(C5H6N5)2Cl2·H2O (P2/c): theory against experiment

### Volume
| source | value | notes |
|---|---|---|
| expt. | 10.00 Å³/atom | 90 K, diffraction |
| HSE06+D3 | 10.06 Å³/atom | calculated |
| r²SCAN+rVV10 | 9.76 Å³/atom | calculated |